Computed values

hcp hafnium metal (P6_3/mmc, No. 194), at 1.5 GPa by WC => DOS within ~0.2 eV of E_F 0.794 states/eV per atom, average v_F 3.508 10⁵ m/s
trigonal TaNbC (P3m1, No. 156) by PBEsol => bulk modulus B 254 GPa
hexagonal WHfC2 (P-6m2, No. 187) by PBEsol => formation energy -0.3 eV atom⁻¹
brucite (MgH2O2) by r2SCAN+D3(BJ) => calculated bandgap energy 5.4 eV
TaVC (P3m1) by PET-OMat-S (machine-learned potential) => modulus of rigidity (Hill average) 94.80 GPa, VRH Young's modulus 248.8 GPa, elastic constant C11 402.4 GPa, elastic constant C12 122.9 GPa, elastic constant C13 134.9 GPa, elastic constant C33 397.5 GPa
rhombohedral ScGaN2 (R-3m, No. 166), +1% (0001) biaxial strain by PBEsol => average volume per atom 10 Å³ per atom
cubic Ca3NSb (Pm-3m, No. 221) by PBEsol => average volume per atom 22 Å³ per atom; vs measured: volume = 22.87 Å³/atom (diffraction)
MgCN2 (R-3m), +1.2% biaxial strain in the (0001) plane by BLYP => calculated minimum vertical band gap 4.576 eV
rhombohedral In2PN (R3m, No. 160) by PBEsol => bulk modulus B 86 GPa
rhombohedral Ba2NCl (R-3m, No. 166) by vdW-DF2 (remark: without LO-TO splitting) => top zone-centre optical mode 349 cm^-1
LiPdGa2 (Fm-3m) by LDA => bulk modulus B 104 GPa
rock-salt ZrN (Fm-3m) by AM05 => average volume per atom 12 Å³ per atom; vs measured: volume = 11.99 Å³/atom (diffraction)
cubic In4SbN3 (P-43m, No. 215) by PET-OMAD-S (machine-learned potential) => average volume per atom 19 Å³ per atom
zinc monoxide, +2% [0001] uniaxial strain by PBEsol (remark: without LO-TO splitting) => top zone-centre optical mode 529 cm^-1; vs measured: ZnO (P63mc): highest zone-centre phonon = 552 cm⁻¹ (the silent B1 mode, at 10 K, by inelastic neutron scattering, on a single crystal)
cubic beryllium tungstate (F-43m, No. 216) by optB86b-vdW => electron band mass 2.77 m_0
α-Ti (P63/mmc), -1.6% biaxial strain in the (0001) plane by GFN1-xTB (tight binding) => strain-induced change in total energy 8.090 meV per atom, average in-plane normal stress (+ tensile, − compressive) -4.629 GPa